Calculated properties

Within BEEF-vdW, hexagonal CeNi2Al3 in P6/mmm, #191 is found to have a net magnetization of 0.0 μB per atom. cubic Cr23C6 in Fm-3m, #225 was studied in RPBE, where its net magnetization equals 0.0 μB per atom. Er-211 (BaEr2CuO5) was studied in LDA (remark: in its own antiferromagnetic order; 4f moments left out), where its net magnetization equals 0.0 μB per atom. Within vdW-DF-cx, ThRh3 in Pm-3m is found to have a net magnetization of 0.0 μB per atom. Within vdW-DF2, full-Heusler Fe2MnSi (remark: in its own antiferromagnetic order) is found to have a net magnetization of 0.0 μB per atom. When it is measured, the saturation moment per atom is 0.575 μB (saturation magnetization). hexagonal GdAgGe in P-62m, #189 was studied in vdW-DF-cx, where its net magnetization equals 2.3 μB per atom. GdPd in Cmcm was studied in BLYP (remark: in its own antiferromagnetic order), where its net magnetization equals 0.0 μB per atom. orthorhombic VAu2 in Cmcm, #63 was studied in vdW-DF3-opt2 (remark: in its own antiferromagnetic order), where its net magnetization equals 0.0 μB per atom.